{"formula": "In7As2Sb5", "sg": "R3m", "xc": "PET-OMat-S (machine-learned potential)", "elastic modulus C44 [GPa]": 14.60, "Poisson's ratio (Hill)": 0.304, "theoretical Vickers hardness (Hv, empirical model) [GPa]": 2.628}
{"formula": "TiTaCo8Cu2", "sg": "R3m", "xc": "MACE-MPA-0 (machine-learned potential)", "elastic modulus C44 [GPa]": 73.35, "Poisson's ratio (Hill)": 0.330}
{"formula": "Zn4ZrP2As2", "sg": "P4/mmm", "xc": "SevenNet-0 (machine-learned potential)", "elastic modulus C44 [GPa]": 16.58}
{"formula": "Co2PtNi9", "sg": "P-3m1", "xc": "EAM (force field)", "elastic modulus C44 [GPa]": 67.28, "highest Γ-point phonon frequency of the simulation cell [cm^-1]": 314.2, "Poisson's ratio (Hill)": 0.322, "polycrystalline longitudinal elastic wave velocity vl [km/s]": 5.294, "polycrystalline shear wave velocity [km/s]": 2.714, "elastic-constant Debye temperature TD [K]": 406.1}
{"formula": "Cd3Hg2SeTe4", "sg": "I-4m2", "xc": "PET-OMAD-S+D3(BJ) (machine-learned potential)", "elastic modulus C44 [GPa]": 16.62, "Poisson's ratio (Hill)": 0.394, "polycrystalline longitudinal elastic wave velocity vl [km/s]": 2.993, "polycrystalline shear wave velocity [km/s]": 1.250, "elastic-constant Debye temperature TD [K]": 132.8}
{"formula": "BiSbTe3", "sg": "R3m", "xc": "PBE+D3(BJ)", "elastic modulus C44 [GPa]": 35.81, "Poisson's ratio (Hill)": 0.239}
{"formula": "CoAgAl4", "sg": "R-3m", "xc": "SevenNet-l3i5 (machine-learned potential)", "elastic modulus C44 [GPa]": 25.44}
{"formula": "Zn5S2Se2Te", "sg": "I-4m2", "xc": "SevenNet-l3i5+D3(BJ) (machine-learned potential)", "elastic modulus C44 [GPa]": 31.68, "Poisson's ratio (Hill)": 0.352, "polycrystalline longitudinal elastic wave velocity vl [km/s]": 4.407, "polycrystalline shear wave velocity [km/s]": 2.107, "elastic-constant Debye temperature TD [K]": 250.1}
{"formula": "SrHfZn2", "sg": "P4/mmm", "xc": "MACE-MPA-0 (machine-learned potential)", "elastic modulus C44 [GPa]": 33.62, "Poisson's ratio (Hill)": 0.235, "polycrystalline longitudinal elastic wave velocity vl [km/s]": 3.571, "polycrystalline shear wave velocity [km/s]": 2.102, "elastic-constant Debye temperature TD [K]": 244.5}
{"formula": "WSiC2", "sg": "P3m1", "xc": "PET-MAD-S 1.6 (machine-learned potential)", "elastic modulus C44 [GPa]": 55.11, "Poisson's ratio (Hill)": 0.326}
{"formula": "AgGaTe2 (silver gallium telluride)", "sg": "I-42d", "experiment": "longitudinal speed of sound 2.99 km/s, Debye temperature 212 K (chalcopyrite)", "xc": "PET-OMat-S (machine-learned potential)", "elastic modulus C44 [GPa]": 21.52, "Poisson's ratio (Hill)": 0.325, "polycrystalline longitudinal elastic wave velocity vl [km/s]": 3.281, "polycrystalline shear wave velocity [km/s]": 1.670, "elastic-constant Debye temperature TD [K]": 176.0}
{"formula": "Li2AuNiO4", "sg": "I-4m2", "xc": "MACE-MPA-0 (machine-learned potential)", "elastic modulus C44 [GPa]": 69.01, "Poisson's ratio (Hill)": 0.272, "polycrystalline longitudinal elastic wave velocity vl [km/s]": 5.276, "polycrystalline shear wave velocity [km/s]": 2.954, "elastic-constant Debye temperature TD [K]": 456.5}
{"formula": "Sn3Si4Ge7", "sg": "R3m", "xc": "PET-OMat-S (machine-learned potential)", "elastic modulus C44 [GPa]": 32.39, "Poisson's ratio (Hill)": 0.238, "theoretical Vickers hardness (Hv, empirical model) [GPa]": 5.300}
{"formula": "YZrRu2Cu2", "sg": "P3m1", "xc": "PET-OMat-S (machine-learned potential)", "elastic modulus C44 [GPa]": 22.94}
{"formula": "ThGaSi", "sg": "I-4m2", "xc": "MACE-MPA-0 (machine-learned potential)", "elastic modulus C44 [GPa]": 66.88, "Poisson's ratio (Hill)": 0.267, "polycrystalline longitudinal elastic wave velocity vl [km/s]": 4.665, "polycrystalline shear wave velocity [km/s]": 2.630, "elastic-constant Debye temperature TD [K]": 314.1}
{"formula": "SrLa", "sg": "P-6m2", "xc": "PET-MAD-S 1.6 (machine-learned potential)", "elastic modulus C44 [GPa]": 8.98}
{"formula": "Pb2ZrTiO6", "sg": "P4mm", "xc": "PBEsol", "elastic modulus C44 [GPa]": 29.55, "Poisson's ratio (Hill)": 0.324, "polycrystalline longitudinal elastic wave velocity vl [km/s]": 4.671, "polycrystalline shear wave velocity [km/s]": 2.384, "elastic-constant Debye temperature TD [K]": 333.7}
{"formula": "ZrMoN2", "sg": "P-6m2", "xc": "PET-MAD-S 1.6 (machine-learned potential)", "elastic modulus C44 [GPa]": 143.2}
{"formula": "Sr2HfZrO6", "sg": "P4/mmm", "xc": "PBE+D3(BJ)", "elastic modulus C44 [GPa]": 77.27, "highest Γ-point phonon frequency of the simulation cell [cm^-1]": 822.5}
{"formula": "YInScAlO6", "sg": "R3", "xc": "MACE-MPA-0 (machine-learned potential)", "elastic modulus C44 [GPa]": 76.26, "highest Γ-point phonon frequency of the simulation cell [cm^-1]": 634.3, "ΔH_mix relative to Y2ScAlO6 (R3) and In2ScAlO6 (R3) [meV per atom]": 8.079, "Poisson's ratio (Hill)": 0.288, "polycrystalline longitudinal elastic wave velocity vl [km/s]": 7.036, "polycrystalline shear wave velocity [km/s]": 3.837}
{"formula": "LaThRu6B4", "sg": "P6/mmm", "xc": "PET-MAD-S 1.6 (machine-learned potential)", "elastic modulus C44 [GPa]": 97.56, "highest Γ-point phonon frequency of the simulation cell [cm^-1]": 672.1, "ΔH_mix relative to ThRu3B2 (P6/mmm) and LaRu3B2 (P6/mmm) [meV per atom]": -5.843, "Poisson's ratio (Hill)": 0.273, "polycrystalline longitudinal elastic wave velocity vl [km/s]": 5.847, "polycrystalline shear wave velocity [km/s]": 3.267}
{"formula": "YAgIn", "sg": "I4mm", "xc": "PET-OMat-S (machine-learned potential)", "elastic modulus C44 [GPa]": 29.07, "Poisson's ratio (Hill)": 0.335, "polycrystalline longitudinal elastic wave velocity vl [km/s]": 3.506, "polycrystalline shear wave velocity [km/s]": 1.746, "elastic-constant Debye temperature TD [K]": 203.1}
{"formula": "SrFePdGe2", "sg": "I-4m2", "xc": "MACE-MPA-0 (machine-learned potential)", "elastic modulus C44 [GPa]": 41.59}
{"formula": "Pb2PF", "sg": "R-3m", "xc": "PET-MAD-S 1.6 (machine-learned potential)", "elastic modulus C44 [GPa]": 22.86, "Poisson's ratio (Hill)": 0.323}